DFT results

PET-OMat-S (machine-learned potential) run on InSb-I finished: isotropic average of the lattice thermal conductivity tensor at 300 K = 10.90 W/(m K), orientation-averaged phonon thermal conductivity at 300 K for isotopically pure material = 10.96 W/(m K); vs measured: thermal conductivity = 0.17 W/(cm K) (273 K)
r2SCAN meta-GGA run on spinel MgIn2O4 (space group Fd-3m) finished: isotropic average of the lattice thermal conductivity tensor at 300 K = 25.07 W/(m K), orientation-averaged phonon thermal conductivity at 300 K for isotopically pure material = 25.17 W/(m K)
PET-OMAD-S+D3(BJ) (machine-learned potential) run on CaTiO3 (space group R3c) finished: isotropic average of the lattice thermal conductivity tensor at 300 K = 3.719 W/(m K), basal-plane (⊥ c) lattice thermal conductivity at T = 300 K = 3.589 W/(m K), c-axis κ_lat at 300 K = 3.980 W/(m K), orientation-averaged phonon thermal conductivity at 300 K for isotopically pure material = 3.730 W/(m K); vs measured: CaTiO3 (Pnma): thermal conductivity = 0.0439 W/(cm K), or 4.39 W/(m K) (335.2 K), thermal conductivity = 4.7 W/(m K) (ceramic, 298 K, 2.2% porosity), thermal conductivity = 4.7 W/(m K) (298 K)
r2SCAN meta-GGA run on Ga3P2Sb (space group I-4m2), +2.4% biaxial strain in the (001) plane finished: isotropic average of the lattice thermal conductivity tensor at 300 K = 24.72 W/(m K), basal-plane (⊥ c) lattice thermal conductivity at T = 300 K = 28.45 W/(m K), orientation-averaged phonon thermal conductivity at 300 K for isotopically pure material = 25.51 W/(m K)
r2SCAN+D3(BJ) run on HfSeS (space group P2/m) (remark: doubtful: two programs disagree under rVV10) finished: isotropic average of the lattice thermal conductivity tensor at 300 K = 8.799 W/(m K), orientation-averaged phonon thermal conductivity at 300 K for isotopically pure material = 8.870 W/(m K)
PET-MAD-S 1.6 (machine-learned potential) run on GeO2 (space group Fddd) finished: isotropic average of the lattice thermal conductivity tensor at 300 K = 34.18 W/(m K), orientation-averaged phonon thermal conductivity at 300 K for isotopically pure material = 35.36 W/(m K); vs measured: GeO2 (P42/mnm): thermal conductivity = 52.9 W/(m K) (film, 1100 nm, along c, 300 K, time-domain thermoreflectance)
r2SCAN meta-GGA run on spinel ZnGa2O4 finished: isotropic average of the lattice thermal conductivity tensor at 300 K = 25.39 W/(m K), orientation-averaged phonon thermal conductivity at 300 K for isotopically pure material = 25.83 W/(m K); vs measured: thermal conductivity = 19.46 W/(m K) (polycrystal, 295 K)
PET-OMat-S (machine-learned potential) run on NbCoSi (space group F-43m), +1.5% uniaxial strain along [111] finished: isotropic average of the lattice thermal conductivity tensor at 300 K = 28.32 W/(m K), basal-plane (⊥ c) lattice thermal conductivity at T = 300 K = 28.56 W/(m K), c-axis κ_lat at 300 K = 27.83 W/(m K), orientation-averaged phonon thermal conductivity at 300 K for isotopically pure material = 28.46 W/(m K)
PET-OMat-S (machine-learned potential) run on MgCd7Te8 (space group P3m1) finished: isotropic average of the lattice thermal conductivity tensor at 300 K = 3.449 W/(m K), basal-plane (⊥ c) lattice thermal conductivity at T = 300 K = 3.233 W/(m K), c-axis κ_lat at 300 K = 3.881 W/(m K), orientation-averaged phonon thermal conductivity at 300 K for isotopically pure material = 3.497 W/(m K)
PET-OMat-S (machine-learned potential) run on ZnTe (space group F-43m), +1% uniaxial strain along [111] finished: isotropic average of the lattice thermal conductivity tensor at 300 K = 12.98 W/(m K), basal-plane (⊥ c) lattice thermal conductivity at T = 300 K = 12.95 W/(m K), c-axis κ_lat at 300 K = 13.05 W/(m K), orientation-averaged phonon thermal conductivity at 300 K for isotopically pure material = 13.35 W/(m K); vs measured: unstrained ZnTe (F-43m): thermal conductivity = 18 W/(m K) (300 K), thermal conductivity = 0.18 W/(cm K) (300 K, lattice part)
PET-MAD-S 1.6 (machine-learned potential) run on AlP (space group P42/mnm) finished: isotropic average of the lattice thermal conductivity tensor at 300 K = 56.32 W/(m K), basal-plane (⊥ c) lattice thermal conductivity at T = 300 K = 48.06 W/(m K), c-axis κ_lat at 300 K = 72.83 W/(m K), orientation-averaged phonon thermal conductivity at 300 K for isotopically pure material = 56.32 W/(m K); vs measured: AlP (F-43m): thermal conductivity = 90 W/(m K) (300 K); AlP (zincblende, F-43m): thermal conductivity = 0.9 W/(cm K), or 90 W/(m K)
PET-OMat-S (machine-learned potential) run on Al6PAs2Sb3 (space group P3m1), -1.5% biaxial strain in the (0001) plane finished: isotropic average of the lattice thermal conductivity tensor at 300 K = 16.63 W/(m K), basal-plane (⊥ c) lattice thermal conductivity at T = 300 K = 19.41 W/(m K), c-axis κ_lat at 300 K = 11.08 W/(m K), orientation-averaged phonon thermal conductivity at 300 K for isotopically pure material = 16.80 W/(m K)
PET-OMAD-S (machine-learned potential) run on zinc-blende SiC finished: isotropic average of the lattice thermal conductivity tensor at 300 K = 502.3 W/(m K), orientation-averaged phonon thermal conductivity at 300 K for isotopically pure material = 583.8 W/(m K); vs measured: thermal conductivity = 4.9 W/(cm K), or 490 W/(m K) (β)
PET-OMAD-S (machine-learned potential) run on normal spinel MgAl2O4, -2% biaxial strain in the (110) plane finished: isotropic average of the lattice thermal conductivity tensor at 300 K = 35.30 W/(m K), orientation-averaged phonon thermal conductivity at 300 K for isotopically pure material = 35.77 W/(m K); vs measured: unstrained MgAl2O4 (Fd-3m): thermal conductivity = 15 W/(m K) (ceramic)
r2SCAN meta-GGA run on MgZnO2 (space group P4/nmm), -1.5% uniaxial strain along [100] finished: isotropic average of the lattice thermal conductivity tensor at 300 K = 16.14 W/(m K), basal-plane (⊥ c) lattice thermal conductivity at T = 300 K = 18.10 W/(m K), c-axis κ_lat at 300 K = 12.22 W/(m K), orientation-averaged phonon thermal conductivity at 300 K for isotopically pure material = 16.50 W/(m K)
PET-OMAD-S (machine-learned potential) run on GeSi3O8 (space group C2/m) finished: isotropic average of the lattice thermal conductivity tensor at 300 K = 40.62 W/(m K), orientation-averaged phonon thermal conductivity at 300 K for isotopically pure material = 42.31 W/(m K)